First-principles data

formula  symmetry  case  functional  remark  result  expt.
chalcopyrite MgSiP₂  -  -  GGA-PBEsol  -  V/N 20.7 A^3/atom  volume 20.65 Å³/atom (diffraction)
Sc₆NiPd₂Zn₃  Cmmm  -  PET-OMat-S (machine-learned potential)  -  heat of formation -0.58 eV per atom  -
Mn₂AlGe  I4mm  +2% [110] uniaxial strain  r²SCAN+rVV10  doubtful: the average over energy may be far from the value at the Fermi level itself, and can even change the other way  average DOS within approximately ±0.2 eV of the Fermi level 0.595 states/eV per atom  -
BaSr₂InO  P4/mmm  -  SevenNet-0 (machine-learned potential)  without LO-TO splitting  ω_max(Γ) 247 cm-1  -
Cs2PbZnF6  Fm-3m  -  PET-MAD-S 1.6+D3(BJ) (machine-learned potential)  without LO-TO splitting  ω_max(Γ) 466 cm-1  -
rock-salt CaO  Fm-3m  -1.6% [110] uniaxial strain  r²SCAN  -  strain energy E_s 2.229 meV atom⁻¹; longitudinal stress in uniaxial tension (+) or compression (−) -3.260 GPa  -
RuCo₂Ga  Fm-3m  -  r²SCAN  -  heat of formation -0.09 eV per atom  -
ordered Ba₀.₅Sr₀.₅Zn₂O₃  C2/m  -  GGA-PBEsol  -  transverse sound velocity v_t of the polycrystalline aggregate 2.956 km/s; θ_D from the mean sound velocity 422.2 K  -
ordered Mg₀.₂Cd₀.₄Zn₀.₄O  R3m  -  r²SCAN  -  V/N 13.5 A^3/atom  -
CaAuGa₆  P4/mmm  -  HSE  -  calculated band gap 0.00 eV  -
Ni₃Zn₂Al  Cmmm  -  SOGGA  -  V/N 11.5 A^3/atom  -
Li2TlAlSe4  I-4  -1% biaxial strain in the (001) plane  vdW-DF-C09  -  calculated band gap 1.41 eV  -